Calculated properties

compound, symmetry, case, functional, remark, conduction band minimum below the vacuum level [eV], experiment
Si, -, "(001)-oriented surface, H-capped slab of thickness 9.6 Å", HSEsol, -, 3.6, -
orthorhombic Sb2Se3, -, "two-dimensional crystal, 1-layer", optB88-vdW, -, 4.6, Sb2Se3 (Pnma): electron affinity 4.15 eV
C2GaTa, R3m, "(11-20)-oriented surface, thickness t = 8.6 Å", DFT (PBE), -, 3.7, -
ordered Cd0.75Zn0.25Se, Cm, "(010)-oriented surface, thickness t = 10.5 Å", DFT (PBEsol), -, 4.3, -
ordered Si0.5Ge0.5, R-3m, "(10-10)-oriented surface, H-capped slab of thickness 6.9 Å", DFT (r2SCAN), -, 3.3, -
In2Ga2AlP5, Imm2, "(010) surface, 7.9 Å film", TPSS, -, 4.1, -
SiSn, F-43m, "(110) surface, 4.3 Å film, hydrogen-capped", HSE06@PBE, -, 2.8, -
CaH6OsSr, F-43m, "(110)-oriented surface, thickness t = 5.2 Å", HSE06@PBE, -, 1.5, -
Se2Zr, Pca21, "(100)-oriented surface, thickness t = 6.7 Å", DFT (PBEsol), -, 3.4, "Se2Zr (P-3m1): electron affinity 5.02 eV ((001) face, photoemission threshold minus known band gap)"
chalcopyrite AlCuS2, -, "(110)-oriented surface, thickness t = 5.7 Å", DFT (PBE), -, 4.6, -
GaNO4, I-4, "(100)-oriented surface, thickness t = 9.1 Å", DFT (LDA), -, 4.9, -
S4SnZr, P2/m, "two-dimensional crystal, 3L", hybrid DFT (HSE06), -, 6.2, -
ClCrO, -, "neutral vacancy on the O sublattice in a sheet, 24-atom simulation cell", DFT (LDA), -, 5.2, -
wurtzite AsGa, P63mc, "(11-20)-oriented surface, thickness t = 6.0 Å", PW91, -, 4.4, "AsGa (cubic, F-43m): electron affinity 4.07 eV"
ZnSiN2, R3m, "(11-20) surface, 9.3 Å film", DFT (PBE), -, 4.3, -
S2Si, P21/c, "two-dimensional crystal, 1-layer", r2SCAN+rVV10, -, 3.1, -
Bi2InSbTe6, Pm, "sheet, 2 layers", PBE+D3, doubtful, 4.8, -
wurtzite AlAs, P63mc, "(11-20)-oriented surface, thickness t = 16.2 Å", RPBE, -, 3.5, AlAs (F-43m): electron affinity 3.5 eV (300 K)
GeO4Ti, Cmmm, "(100)-oriented surface, thickness t = 9.6 Å", DFT (r2SCAN), -, 6.3, -
Cu3InO2, R-3m, "(0001)-oriented surface, thickness t = 13.1 Å", DFT (PBEsol), -, 4.1, -
cubic diamond (C), -, "(111)-oriented surface, H-capped slab of thickness 16.4 Å", DFT (PBEsol), -, 0.8, -
zincblende GaN, F-43m, "(110)-oriented surface, thickness t = 9.5 Å", DFT (LDA), -, 4.5, GaN (P63mc): electron affinity 4.1 eV
GaGeTe, -, "neutral vacancy on the Te sublattice in a sheet, 24-atom simulation cell", HSE03, doubtful, 4.5, -
AlO3Sc, R-3, "(11-20)-oriented surface, thickness t = 10.0 Å", DFT (LDA), -, 3.0, -